Within DFT (r2SCAN), Sc3Al2InN6 [P1] (P1 order) is found to have a reciprocal of the direction-averaged inverse hole effective mass of 0.627 m_e and a ΔE vs. Cm order of -3.934 meV atom⁻¹.
Within DFT (LDA), monoclinic SbFeO<sub>2</sub>F<sub>2</sub> [C2/c] (ε<sub>biax</sub> = +2% in the (100) plane) (remark: doubtful: the k-points may have missed a band edge, or a crossing of bands) is found to have a reciprocal of the direction-averaged inverse hole effective mass of 1.327 m_e.
Within DFT (PBE), Hf2GeSiO8 [I-4] (+1% biaxial strain in the (100) plane) is found to have a c-axis lattice parameter of 10.67 angstrom, a ρ of 7.833 g/cm^3, a ⟨d<sub>NN</sub>⟩ of 1.801 angstrom, a d<sub>min</sub>(O–first shell) of 1.676 angstrom, a longest O bond length in the first coordination shell of 1.792 angstrom and a strain perpendicular to the (100) plane of -0.826 %.
orthorhombic AlGaInSb<sub>3</sub> [Imm2] was studied in DFT (PBEsol), where its cell length a equals 4.430 angstrom, its cell length b equals 4.437 angstrom, its c-axis lattice parameter equals 18.78 angstrom, its ρ equals 5.190 g/cm^3, its ⟨d<sub>NN</sub>⟩ equals 2.692 angstrom and its d<sub>min</sub>(Ga–first shell) equals 2.666 angstrom.
Within PBE+D3(BJ), Sn4C3Ge [P-43m] is found to have a Vickers hardness H<sub>V</sub> from an empirical formula of 8.943 GPa, an aggregate compressional wave velocity V<sub>P</sub> of 5.176 km s⁻¹, a v<sub>t</sub> (polycrystal) of 3.070 km s⁻¹ and a θ<sub>D</sub>^el of 377.6 K.
A two-dimensional structure of germanium monosulfide (biaxial strain ε<sub>∥</sub> = -1.2%) was studied in DFT (PBE), where its m<sub>e</sub>* equals 0.30 m_e.
Within PBEsol+D3(BJ), cubic ordered Mg<sub>0.75</sub>Zn<sub>0.25</sub>S [Pm-3m] (remark: doubtful: the gap is so narrow that the bands may be crossed or inverted) is found to have a calculated band gap E<sub>g</sub> of 0.07 eV.
Within DFT (r2SCAN), tetragonal TiGeO<sub>4</sub> [P-4m2] is found to have a calculated band gap E<sub>g</sub> of 2.40 eV.
orthorhombic WHfO<sub>5</sub> [Pmn2<sub>1</sub>] (ε<sub>biax</sub> = +1% in the (100) plane) was studied in MACE-MPA-0 (machine-learned potential), where its V/N equals 14.9 Å³/atom.
Within PBE+D3(BJ), tetragonal AsF<sub>4</sub>I [P4/nmm] (with the lattice vectors of PF<sub>4</sub>I) is found to have a calculated band gap E<sub>g</sub> of 0.00 eV.
orthorhombic AlIn<sub>2</sub>PAs<sub>2</sub> [Imm2] was studied in PBEsol+D3(BJ), where its m<sub>e</sub>* equals 0.06 m_e.
trigonal Pb<sub>3</sub>SeTe<sub>2</sub> [P-3m1] was studied in optB88-vdW, where its calculated direct band gap equals 0.820 eV.
When unstrained FeGe (hexagonal kagome (CoSn type), P6/mmm) is measured, the band gap is 0 eV (metallic, no gap). Within DFT (PBE), hexagonal iron germanide (applied [0001]–[1-100] shear of +1.2%) is found to have a calculated band gap E<sub>g</sub> of 0.00 eV.
rhombohedral AlInPSb [R3m] (at a pressure of 3 GPa) was studied in DFT (r2SCAN), where its arithmetic mean of the Voigt and Reuss shear moduli equals 32.83 GPa, its Hill-averaged Young's modulus equals 85.69 GPa, its C<sub>11</sub> equals 124.9 GPa, its C<sub>12</sub> equals 51.00 GPa and its C<sub>13</sub> equals 43.53 GPa.
rhombohedral OsNbLi<sub>2</sub>O<sub>6</sub> [R3] was studied in DFT (PBEsol), where its average DOS within approximately ±0.2 eV of the Fermi level equals 0.439 states/eV per atom, its DOS spin polarization near E<sub>F</sub> equals 43.71 % and its maximum atom-resolved spin moment equals 0.841 μ_B.
Within LAK, orthorhombic hafnium germanate [Pnc2] (remark: doubtful) is found to have a reciprocal of the direction-averaged inverse hole effective mass of 1.716 m_e.
Within DFT (PBEsol), AlGaIn2O6 [P-6m2] (under 2 GPa) is found to have a reciprocal of the direction-averaged inverse hole effective mass of 1.779 m_e.
Measurements on SnO (P4/nmm) find a volume of 17.46 Å³/atom (diffraction). cubic tin monoxide [Fm-3m] was studied in vdW-DF-cx, where its V/N equals 16.5 Å³/atom.
Experimentally, SiO2 (amorphous) has an electron mass of 0.5 m_e (film, tunnelling effective mass, thermally grown thin oxide, Fowler-Nordheim tunnelling). orthorhombic tridymite (silica) [C222<sub>1</sub>] (ε<sub>biax</sub> = +2% in the (100) plane) was studied in DFT (PBE), where its m<sub>e</sub>* equals 0.56 m_e.
In the lab, Rh2Sb (Pnma) shows a volume of 15.89 Å³/atom (diffraction). cubic Rh<sub>2</sub>Sb [Fm-3m] was studied in DFT (LDA), where its V/N equals 17.3 Å³/atom.
monoclinic ScLaSi<sub>2</sub>O<sub>7</sub> [C2] (at a pressure of 8 GPa) was studied in DFT (PBEsol), where its m<sub>e</sub>* equals 2.06 m_e.
Within DFT (LDA), orthorhombic In<sub>4</sub>PAs<sub>2</sub>Sb [Pmm2] (remark: doubtful: it includes the strain energy of another functional's geometry) is found to have a heat of formation of -0.16 eV/atom.
rhombohedral RuBiO<sub>3</sub> [R3c] (uniaxial strain ∥ [0001]: -1.5%) was studied in DFT (PBE), where its V/N equals 12.2 Å³/atom.
orthorhombic ordered Ta<sub>0.5</sub>Nb<sub>0.5</sub>P [Imm2] (ε<sub>biax</sub> = -1.2% in the (010) plane) was studied in DFT (PBE), where its longest Ta bond length in the first coordination shell equals 2.537 angstrom and its strain perpendicular to the (010) plane equals 1.062 %.